Ti2GeO6 (Ibam) was studied in r2SCAN+U, where its volume per atom equals 17.5 Å3/atom.
Within r2SCAN+rVV10, Ca2MgBi2 (Cmc21) is found to have a formation energy from the elements of -0.90 eV per atom.
Ta5As4 (I4/m) was studied in r2SCAN meta-GGA, where its volume per atom equals 18.5 Å3/atom. Experimentally, Ta5As4 (I4/m) has a volume of 18.29 Å³/atom (diffraction).
Within r2SCAN meta-GGA, tetragonal Zn2SiTe4 (I-4) is found to have a calculated VBM–CBM gap of 1.32 eV.
Within HSE06 hybrid DFT, tetragonal MgInAlTe4 (I-4) is found to have a calculated minimum direct band gap of 2.37 eV.
The (102) surface of MgHgSe2 (I-42d) was studied in r2SCAN meta-GGA, where its surface formation energy equals 0.35 J/m².
orthorhombic Fe4Ni5Zn(110) surface (Pmmm) was studied in r2SCAN meta-GGA, where its adsorption energy of intact H2S (r²SCAN) equals -0.72 eV.
Within HSE06 hybrid DFT, Be2Si2As3P (C2) is found to have a calculated minimum direct band gap of 1.65 eV and a calculated E_gap with SO coupling of 1.51 eV.
LiFeTiO4 (Imma) was studied in r2SCAN+U, where its volume per atom equals 10.6 Å3/atom.
Within r2SCAN+rVV10, wulfenite (lead molybdate) is found to have a volume per atom of 14.7 Å3/atom. Measurements on PbMoO4 (I41/a) find a volume of 14.90 Å³/atom (diffraction).
hexagonal BaAg2Al3(10-10) surface (P6/mmm) was studied in r2SCAN meta-GGA, where its ΔE_O* (r2SCAN) equals -2.141 eV.
Within r2SCAN meta-GGA, triclinic Gd3ScMo6O24 (P1) is found to have a shear modulus of 33 GPa and an E-modulus of 84 GPa.
Within r2SCAN+rVV10, orthorhombic Sc3MgIn (Cmcm) (remark: the magnetic order is undecided) is found to have a largest local moment of 0.39 μB, a magnetization of 0.08 T and a magnitude of the spin polarisation of the Fermi-level density of states of 6 %.
Within r2SCAN meta-GGA, CuPS (Pnma) is found to have a shear modulus of 44 GPa and an E-modulus of 113 GPa.
Within HSE06 hybrid DFT, La2Sn3O9 (P63/mmc) is found to have a calculated VBM–CBM gap of 3.42 eV.
Within band alignment (HSE06, as a correction to r2SCAN+rVV10), orthorhombic lead uranate(100) surface (Pbcm) is found to have a lower of the electron and hole barriers from rutile TiO2 at the HSE06 level of -2.95 eV, a hole barrier Φ_h from rutile TiO2 at the HSE06 level of -2.95 eV and a HSE06 conduction band offset at the most stable surface relative to rutile TiO2 of 2.62 eV.
Within r2SCAN meta-GGA, hexagonal Sr3Rh(CN)3 (P63/m) is found to have a magnetic moment of 0.00 Bohr magnetons per atom.
Within NEVPT2, cubic ordered Mg0.75Zn0.25O (Pm-3m) is found to have an E(³T_2) of Ni²⁺ of 1.159 eV, a Ni²⁺ ³A_2 → ³T_1(F) transition energy of 1.96 eV and a ligand-field excitation energy to the ³T_1(P) state of nickel(II) of 3.50 eV.
rhombohedral Ca8Pt6BNF48 (R-3) (NSP calculation) was studied in r2SCAN0, where its volume per atom equals 14.0 Å3/atom.
Within r2SCAN meta-GGA, the (100) surface of HgTe (F-43m) is found to have an ionization energy of 5.11 eV. Experiment gives HgTe (F-43m) an ionisation energy of 5.5 eV (photoelectric threshold).
monoclinic aluminum tantalate(40-1) surface (C2/m) was studied in r2SCAN+rVV10, where its surface formation energy equals 1.14 J/m².
monoclinic Sc2Zr3N4(010) surface (C2/m) (slab: large) was studied in RPBE, where its DFT-RPBE CO adsorption energy equals -2.909 eV.
triclinic Mn16FeCr7O32 (P-1) was studied in HSE06 hybrid DFT, where its volume per atom equals 10.9 Å3/atom.
monoclinic gallium telluride(20-1) surface was studied in r2SCAN+rVV10, where its ionization energy equals 5.17 eV. In the lab, GaTe (C2/m) shows an ionisation energy of 4.95 eV.